GaP (space group R-3m) | GFN1-xTB (tight binding) | mean atomic volume 23.6 A^3/atom [experimental value: GaP (F-43m): volume = 20.24 Å³/atom (diffraction)]
CSi₅ (space group P3m1) | r²SCAN | ΔHf 0.26 eV per atom
MoReSn₂S₈ (space group P3m1) | DFT-LDA | electronic density of states near the Fermi level (within about 0.4 eV) 0.247 states/eV per atom
SnS₂ (space group Fd-3m), ε_[110] = +1%, uniaxial | PET-MAD-S 1.6 (machine-learned potential) | mean atomic volume 23.7 A^3/atom